PBEsol gives Sr₂HfFeO₆ [Fm3̄m] (+1.6% equibiaxial strain in (001), other strain components zero) a D(E) averaged from about 0.2 eV below to about 0.2 eV above E_F of 0.384 states/eV per atom, a spin polarisation near the Fermi level of -99.99 % and a maximum spin magnetic moment on a single atom of 1.669 μ_B.

PET-OMat-S (machine-learned potential) predicts that Cs₆CoZnCl₁₀ [I4̄2m] has a C44 of 8.05 GPa, a ν (Hill average) of 0.276, a longitudinal sound speed in the polycrystalline material of 2.422 km/s, a transverse sound velocity v_t of the polycrystalline aggregate of 1.347 km/s and an elastic Debye temperature θ_D of 134.6 K.

PBE gives InGaAl₂P₄ [P3m1] (ordered P3m1 structure with 30% unlike-atom pairs) (remark: doubtful: it includes the strain energy of another functional's geometry) a relative energy vs. the P3m1 ordering with 40% heteroatomic pairs of 0.201 meV atom⁻¹.

MACE-MPA-0 (machine-learned potential) gives TiCu [P6̄m2] a V/N of 14.5 Å³/atom. In the lab, TiCu (P4/mmm) shows a volume of 14.08 Å³/atom (diffraction).

PBEsol predicts that CsKHfF6 [P3m1] has a calculated band gap of 7.26 eV.

PBE predicts that Pt₂GeSi [Pmc2₁] (biaxial ε_∥ = -1%, (001) plane) has a D(E) averaged from about 0.2 eV below to about 0.2 eV above E_F of 0.246 states/eV per atom, an elastic strain energy of 2.334 meV atom⁻¹ and an avg. in-plane stress (+ = tension) of -2.285 GPa.

PBEsol gives thallium(I) hexafluoroarsenate [R3̄] (with the lattice vectors of KAsF₆) a calculated band gap of 4.13 eV.

PBE predicts that CaGeMoO₆ [P312] has a V/N of 12.8 Å³/atom.